Measurements on Ba3 O1 Si1 (orthorhombic inverse perovskite, Pnma) find a band gap of 0.62 eV (ceramic, 300 K, diffuse reflectance). At the LC-ωPBE level, Ba3 O1 Si1 (space group No. 221) shows a computed band gap E_g of 3.62 eV.
At the r²SCAN level, Ce2CuAuO2S2 (space group P21/m) shows a computed band gap E_g of 0.00 eV.